SrSi<sub>6</sub>N<sub>8</sub> (space group Imm2, orthorhombic) | HSE | V/N: 11.7 Å³/atom; vs experiment: volume 11.64 Å³/atom (diffraction)
Ca<sub>2</sub>SnSiAs<sub>4</sub> (space group I-4, tetragonal) | r2SCAN+rVV10 | net spin moment: 0.00 μB/atom
Sc<sub>2</sub>TiO<sub>5</sub> (space group Cmc2<sub>1</sub>, orthorhombic) | r²SCAN | a-axis lattice thermal conductivity at 300 K (r2SCAN, phonon BTE): 9.38 W m⁻¹ K⁻¹ | b-axis κ<sub>l</sub> at T = 300 K obtained by solving the BTE with the r²SCAN functional: 7.71 W m⁻¹ K⁻¹ | r2SCAN BTE lattice thermal conductivity along c at 300 K: 9.33 W m⁻¹ K⁻¹ | phonon MFP at 50% of cumulative κ<sub>L</sub> at 300 K from the Boltzmann transport equation with r2SCAN: 50.0 nm | directionally averaged lattice thermal conductivity κ<sub>l</sub> at 300 K for a monoisotopic composition (Peierls–Boltzmann equation, r2SCAN): 8.82 W m⁻¹ K⁻¹ | four-phonon (4ph) share of scattering among the phonons responsible for heat transport at 300 K from the Peierls–Boltzmann equation in r2SCAN: 8.6 %
pilsenite (Bi4Te3) (space group R-3m), (10-17) surface | LDA | specific surface energy: 0.39 J m⁻²
CsNO3 (space group Pmmn) | r²SCAN | net spin moment: 0.00 μB/atom
Li2MoBr6 (space group R-3) | r2SCAN+U+rVV10 with independent particles and r2SCAN+U+rVV10's gap, at long wavelengths | long-wavelength birefringence in the independent-particle approximation: 0.081 | independent-particle refractive index in the long-wavelength limit: 2.41
Fe<sub>13</sub>Ir<sub>3</sub> (space group P4/mmm, tetragonal) | phonons alone in PBEsol, with the spins held in order, at 300 K | electronic mean free path ℓ (300 K, phonon scattering only): 7.4 nm | resistivity due to electron-phonon scattering at 300 K: 15.97 μΩ-cm
Sr<sub>2</sub>Ru<sub>3</sub>O<sub>8</sub> (space group C2/m, monoclinic) | r²SCAN | shear modulus: 30 GPa | E: 85 GPa